Computed values

Formula; Symmetry; Case; Method; Remark; Result; observed
cubic nickel palladium silicide NiPdSi; F4̄3m; -; PBE; without LO-TO splitting; highest phonon wavenumber at q = 0 (without LO–TO splitting) 342 cm-1; -
rhombohedral ordered Cd₀.₆Zn₀.₄Se; R3m; +1.5% biaxial (112̄0) strain at constant perpendicular cell length; PBEsol; -; average electron effective mass 0.05 m₀; -
tetragonal ZrLi₅NAs₂; P4/mmm; -; PBEsol; without LO-TO splitting; highest phonon wavenumber at q = 0 (without LO–TO splitting) 602 cm-1; -
monoclinic SnMg₂SiO₆; Cm; -; r²SCAN; doubtful; hole effective mass (harmonic mean over directions) 3.620 m₀; -
monoclinic zirconium oxide; -; biaxially strained by -4.5% in the (001) plane; GW (G0W0 from PBEsol); -; calculated smallest direct gap 5.748 eV; unstrained ZrO2 (monoclinic, P21/c): smallest direct gap = 5.3 eV (electron energy loss spectroscopy)
trigonal ordered Cd₀.₂₅Zn₀.₇₅Te; P3m1; +1% uniaxial strain parallel to [0001]; PBE; -; "energy relative to the unstrained structure 0.649 meV atom⁻¹; uniaxial stress (+ tensile, − compressive) 0.722 GPa"; -
rhombohedral ordered SnSe₀.₅Te₀.₅; R3̄m; -; LDA; -; average volume per atom 28.0 Å3/atom; -
rhombohedral copper niobium oxide CuNbO₃; R3̄c; -; PBE; -; average volume per atom 11.3 Å3/atom; CuNbO3 (C2/m): volume = 13.54 Å³/atom (diffraction)